Computed values

formula & symmetry & case & measured & functional & remark & volume [Å³/atom] \\
\hline
Ge₅SiN₈ & F4̄3m & - & - & SevenNet-0+D3(BJ) (machine-learned potential) & - & 9.8 \\
AlCNi₃ & Pm3̄m & +1.5% uniaxial deformation along [110] & - & PBEsol & - & 10.4 \\
rhombohedral LiNiO₂ & - & - & - & MACE-MPA-0 (machine-learned potential) & - & 8.7 \\
4H-SiC & P63mc & +1% uniaxial strain along [0001] & unstrained SiC (R3m): volume = 10.33 Å³/atom (diffraction) & PET-OMAD-S (machine-learned potential) & - & 10.4 \\
Cs₅Cl₃Br₂ & Cmmm & - & - & MACE-MPA-0 (machine-learned potential) & - & 39.1 \\
La2CoAlO6 & P4/mmm & +2% biaxial strain in the (100) plane & - & MACE-MPA-0 (machine-learned potential) & - & 11.6 \\
Ge2HfZrO6 & P4mm & - & - & PBEsol & - & 13.6 \\
orthorhombic NiGe & - & (001) biaxial strain, ε = -1% & unstrained NiGe (Pnma): volume = 13.40 Å³/atom (diffraction) & PBEsol & - & 13.0 \\
Ba₂ZrTiO₆ & Amm2 & (001) biaxial strain, ε = -3% & - & PBEsol & - & 13.3 \\
CoRuNi₂Ge₄ & Pm & +2.4% uniaxial deformation along [010] & - & PBEsol & - & 13.5 \\
Al₂PSb & P4̄m2 & - & - & PET-OMAD-S (machine-learned potential) & - & 24.4 \\
Ga₃NPAs & P3m1 & (112̄0) biaxial strain, ε = -1.2% & - & PET-OMat-S (machine-learned potential) & - & 18.3 \\
MnFe₃Ni₄ & P2/m & - & - & PBEsol & - & 10.8 \\
CuAu-ordered AlGaN₂ & - & (001) biaxial strain, ε = -1% & - & LDA & - & 10.8 \\
CuTlO₂ & R3̄m & at 6 GPa & - & optB88-vdW & doubtful & 13.5 \\
Cd₂AsBr & P3m1 & - & - & PET-OMAD-S+D3(BJ) (machine-learned potential) & - & 29.1 \\
CuGaSn & I4mm & - & - & AM05 & - & 17.9 \\
VTaNbC₃ & I4mm & - & - & LAK & - & 10.9 \\
Ga₂AlAs₃ & P6₃mc & - & - & PBEsol+D3(BJ) & - & 22.1 \\
MgZn₃O₄ & Cm & at 5 GPa & - & PBEsol & - & 11.5 \\
Ge3N4 & I-43d & - & - & LDA & - & 11.2 \\
α-MgSO₄ & - & +0.8% uniaxial deformation along [010] & unstrained MgSO4 (Cmcm): volume = 11.03 Å³/atom (300 K, diffraction) & PBEsol & - & 11.1 \\
CoZn & P6̄m2 & - & - & CHGNet 0.3.0 (machine-learned potential) & - & 12.4 \\
Sr₂HfPbO₆ & Fm3̄m & at 3 GPa & - & LDA & - & 13.8 \\
Cr3SiO8 & Pmmm & +0.8% uniaxial strain along [001] & - & PBE & - & 9.3 \\
zincblende SnGe & - & - & - & PBEsol & - & 30.2 \\
Na₂ScBiSb & P4/nmm & - & - & PBEsol & - & 30.3 \\
TaNbCN & Pmm2 & +2% uniaxial deformation along [010] & - & PBE & - & 11.4 \\
Hf₂Ti₂CN₃ & Pmm2 & - & - & PET-MAD-S 1.6 (machine-learned potential) & - & 10.8 \\
LiBiO₂ & R3̄m & - & LiBiO2 (Ibam): volume = 14.51 Å³/atom (diffraction) & MACE-MPA-0 (machine-learned potential) & - & 14.0 \\
In₂PCl & R3̄m & - & - & PBE & - & 25.7 \\
Li₄NiPdAs₄ & C2/m & - & - & PBEsol & - & 17.0 \\